First-principles data

As measured, unstrained LuO4P (I41/amd) has a highest zone-centre phonon of 1069 cm⁻¹ (single crystal, polarized micro-Raman at room temperature). Calculations on xenotime-type LuO4P (+3% uniaxial strain along [001]) with PBEsol (remark: without LO-TO splitting) yield a highest optical phonon frequency at Γ of 1032 1/cm.